When orthorhombic CuNOSn [Pmc2_1, orthorhombic] is calculated with HSE06, the calculated direct band gap is 2.06 eV, the ρ is 5.32 g/cm^3 and the energy relative to competing phases is 287 meV/atom. We ran HSE06 on Ce6HoO12 [R-3] (remark: 4f levels left out) and found that its calculated direct band gap is 0.18 eV. When tetragonal BiCl2NdO2 [P4/nmm, tetragonal] is calculated with HSE06 (remark: 4f levels left out), the calculated direct band gap is 4.38 eV. When Hg2CdTe2S [Imm2] is calculated with HSE06, the calculated direct band gap is 0.43 eV. When triclinic Bi3NbO7 [P-1, triclinic] is calculated with r²SCAN+rVV10, the calculated direct band gap is 3.28 eV. We ran r²SCAN+U on trigonal IKNiO6 [P312, trigonal] and found that its calculated direct band gap is 2.02 eV. When orthorhombic NaO3Ta [Pnma, orthorhombic] is calculated with HSE06, the calculated direct band gap is 4.21 eV. In the lab, it shows a band gap of 3.96 eV (perovskite). We ran r²SCAN+rVV10 on K3SbS4 [I-43m] and found that its calculated direct band gap is 2.67 eV. We ran HSE06 on orthorhombic BaS3V [Cmc2_1, orthorhombic] and found that its calculated direct band gap is 1.96 eV. We ran HSE06 on monoclinic InNbO6Sr2 [P2_1/c, monoclinic] and found that its calculated direct band gap is 5.44 eV and its calculated band gap with SOC is 5.27 eV. We ran HSE06 on trigonal As2CaO6 [P-31m, trigonal] and found that its calculated direct band gap is 6.16 eV, its ρ is 4.60 g/cm^3 and its energy relative to competing phases is -69 meV/atom. When monoclinic Ba2O5U [C2/c, monoclinic] is calculated with HSE06, the calculated direct band gap is 4.17 eV, the calculated band gap with SOC is 3.79 eV, the ρ is 6.79 g/cm^3 and the energy relative to competing phases is -30 meV/atom. When monoclinic BaNb2O7Rb2 [C2/m, monoclinic] is calculated with HSE06, the calculated direct band gap is 3.53 eV and the calculated band gap with SOC is 3.14 eV. We ran HSE06 on rhombohedral YOF [R-3m] and found that its calculated direct band gap is 6.64 eV. Measurements on it find a band gap of 7.2 eV (powder). When orthorhombic GaIn2Se4Tl [I222, orthorhombic] is calculated with HSE06, the calculated direct band gap is 0.58 eV. We ran r²SCAN+rVV10 on cubic SSe3Zn4 [P-43m, cubic] and found that its calculated direct band gap is 2.02 eV.